Calculated properties

We ran PBEsol on trigonal LaPt2AgSi2 (space group No. 164) and found that its volume is 18.2 Å3/atom.
When tetragonal yttrium tantalate (space group No. 119) is calculated with SCAN+rVV10, the volume is 14.6 Å3/atom. Measurements on YTaO4 (P2/c) find a volume of 12.21 Å³/atom (diffraction).
We ran PET-OMAD-S (machine-learned potential) on fluorite-type PtAl2 (space group Fm-3m) and found that its volume is 17.1 Å3/atom. Experimentally, it has a volume of 17.20 Å³/atom (diffraction).
When rhombohedral ordered Sn0.125Si0.875 (space group No. 146) is calculated with LDA, the volume is 19.1 Å3/atom.
When beta-molybdenum monoboride (space group No. 63) (+1% equibiaxial strain in (010)) is calculated with LAK, the volume is 10.7 Å3/atom. When unstrained MoB (I41/amd) is measured, the volume is 10.23 Å³/atom (diffraction).
We ran PET-OMat-S (machine-learned potential) on hexagonal Cr5Ta (space group No. 191) and found that its volume is 13.3 Å3/atom.
We ran PBEsol0 on monoclinic Zn2BN2Cl (space group No. 15) and found that its volume is 13.7 Å3/atom.
When Ni3In2Se2 shandite is calculated with PET-OMAD-S (machine-learned potential), the volume is 16.6 Å3/atom.
When γ-CuTi-type TiAg (ε_[110] = +0.8%, uniaxial) is calculated with HISS, the volume is 17.3 Å3/atom. Measurements on unstrained TiAg (P4/mmm) find a volume of 17.17 Å³/atom (diffraction).
We ran TM on W2MoAl (space group P42/mmc) and found that its volume is 15.2 Å3/atom.
When TiWVC3 (space group P3m1) (+0.5% biaxial strain in the (10-10) plane) is calculated with PBEsol, the volume is 9.7 Å3/atom.
When Sc4Ru3In (space group P4/mmm) is calculated with r²SCAN, the volume is 17.6 Å3/atom.
When BaSr3Cl4I4 (space group I4mm) is calculated with SevenNet-0 (machine-learned potential), the volume is 37.2 Å3/atom.
We ran PBEsol on trigonal Sc3C2 (space group No. 164) and found that its volume is 16.1 Å3/atom.
When orthorhombic La4CS2 (space group No. 65) is calculated with optB88-vdW, the volume is 27.7 Å3/atom.
We ran PBEsol on Ta2Nb2C3 (space group R3m) and found that its volume is 12.2 Å3/atom.
We ran r2SCAN+D3(BJ) on orthorhombic AlB2N3 (space group No. 36) (under 12 GPa) and found that its volume is 6.9 Å3/atom.
We ran optB88-vdW on Ta3InB (space group Pm-3m) and found that its volume is 17.0 Å3/atom.
We ran PBEsol on cubic MnPd2Cu (space group No. 225) and found that its volume is 13.6 Å3/atom.
When orthorhombic MgZr3Au2NiAl2 (space group No. 38) is calculated with LDA, the volume is 17.4 Å3/atom.
When trigonal Al2BP3 (space group No. 156) (-1% equibiaxial strain in (0001)) is calculated with r²SCAN, the volume is 17.3 Å3/atom.
When triclinic ordered LiCdBr0.5Cl2.5 (space group No. 1) is calculated with AM05, the volume is 22.0 Å3/atom.
We ran r²SCAN on Al8In (space group I4/mmm) and found that its volume is 17.0 Å3/atom.
When rhombohedral CaLa2Au (space group No. 166) is calculated with MS-PBEl, the volume is 37.9 Å3/atom.
We ran r2SCAN+SOC on trigonal In4Ga2As3Sb3 (space group No. 156) and found that its volume is 29.9 Å3/atom.
We ran PBEsol on tetragonal In4BiSb3 (space group No. 107) (under 1 GPa) and found that its volume is 27.3 Å3/atom.
When beta-bismuth tetratitanate (+2% equibiaxial strain in (001)) is calculated with r²SCAN, the volume is 12.5 Å3/atom. Experiment gives unstrained Bi2Ti4O11 (C2/m) a volume of 12.24 Å³/atom (diffraction).
We ran PBEsol on magnesium aluminate spinel (ε_[110] = -1%, uniaxial) and found that its volume is 9.5 Å3/atom. When unstrained MgAl2O4 (Fd-3m) is measured, the volume is 9.42 Å³/atom (diffraction).
When In2SnTe4S (space group P1) is calculated with PET-OMAD-S (machine-learned potential), the volume is 35.8 Å3/atom.
When rutile tin dioxide (space group No. 136) is calculated with PBEsol+D3(BJ)-ATM+SOC, the volume is 12.0 Å3/atom. In experiments on it, the volume is 11.92 Å³/atom (diffraction).
We ran PET-MAD-S 1.6 (machine-learned potential) on monoclinic ZnAgGaTe3 (space group No. 8) and found that its volume is 30.1 Å3/atom.
We ran PBEsol on YZnAsO (space group R-3m) and found that its volume is 17.0 Å3/atom.